DFT results

Within OFR2, CuF (space group No. 216) is found to have an a-axis lattice constant of 4.750 Å. Within RPBE, Bi2Ga4O9 (space group Pbam) is found to have a shear modulus (isotropic average) of 46.4 GPa, an isotropic Young's modulus of 116 GPa, an isotropic Poisson ratio ν of 0.252, an elastic constant C11 of 116 GPa, an elastic constant C12 of 53.9 GPa and an elastic constant C13 of 41.7 GPa. Experimentally, Zn4Si2O7(OH)2·H2O (Imm2) has a = 8.388, b = 10.718, c = 5.131 Å (diffraction, on the paper's own axes). Zn4Si2O7(OH)2·H2O (space group No. 44) was studied in RPBE, where its a-axis lattice constant equals 8.663 Å, its b-axis length equals 10.932 Å and its unit cell dimension c equals 5.258 Å. In the lab, CuInSe2 (I-42d) shows a bulk modulus of 75 GPa. Within revPBE, chalcopyrite CuInSe2 (space group I-42d) is found to have an incompressibility of 48 GPa. As measured, Ag3CuS2 (I41/amd) has a band gap of 1.05 eV (room-temperature tetragonal, powder, 300 K, diffuse reflectance). Ag3CuS2 (space group I41/amd) (on the r2SCAN structure) was studied in evGW0, where its theoretical smallest direct gap equals 1.00 eV. In experiments on KI (Fm-3m), the shear modulus is 6.21 GPa, the Young's modulus is 15 GPa (polycrystal, 298 K), the Poisson's ratio is 0.29 (NaCl structure, polycrystal, 298 K, Voigt-Reuss-Hill average of single-crystal constants, from single-crystal elastic constants), the C11 is 27.3 GPa (single crystal, 295.55 K, Brillouin scattering) and the C12 is 4.3 GPa (adiabatic). Within BLYP, KI (space group Fm-3m) is found to have a shear modulus (isotropic average) of 5.30 GPa, an isotropic Young's modulus of 13.3 GPa, an isotropic Poisson ratio ν of 0.258, an elastic constant C11 of 19.6 GPa, an elastic constant C12 of 3.9 GPa and an elastic constant C13 of 3.9 GPa. Dy2Ba3P4S16 (space group No. 60) was studied in r2SCAN+D3, where its heat of formation equals -1.4 eV per atom. Within r2SCANh, CrK2O4 (space group No. 62) is found to have an electronic contribution to the dielectric constant of 2.64. Measurements on NaBr (Fm-3m) find a = 5.94 Å (NaCl structure, x-ray diffraction). NaCl-type NaBr was studied in optB86b-vdW, where its a-axis lattice constant equals 5.946 Å. As measured, HgGdCsSe3 (Cmcm) has a band gap of 2.53 eV (orthorhombic, single crystal, (001) face). Within HISS, HgGdCsSe3 (space group No. 63) (after r2SCAN+rVV10 structural relaxation) is found to have a theoretical band gap E_g of 2.7 eV. BiTeI (space group P3m1) was studied in HSE06 (remark: of the electrons alone, at long wavelengths), where its refr. index equals 2.96 and its optical birefringence equals 0.985. In experiments on AlCr2C (P63/mmc), the longitudinal speed of sound is 8000 m/s, or 8 km/s (approximate, from two later studies), the transverse speed of sound is 4770 m/s (211 MAX phase) and the Debye temperature is 644 K (211 MAX phase, from elastic constants). Within optB86b-vdW, AlCr2C MAX phase (space group No. 194) is found to have a longitudinal sound speed of 8.18 km s⁻¹, a v_T of 5.00 km s⁻¹ and a Debye temperature (Θ_D) of 739 K. As measured, BaO (Fm-3m) has a formation enthalpy of -553.5 kJ/mol. rocksalt BaO was studied in B3LYP, where its heat of formation equals -2.8 eV per atom. Within r2SCAN+rVV10, Cs2AgSbCl6 double perovskite (space group Fm-3m) is found to have a heat of formation of -1.6 eV per atom. Within SCAN, MAX-phase AlTi2N is found to have an elastic constant C33 of 306 GPa, an elastic constant C44 of 138 GPa and an elastic constant C66 of 135 GPa. Within BLYP, B1 CeS (remark: in its own antiferromagnetic order) is found to have a magnetic moment per atom of 0.0 μB per atom.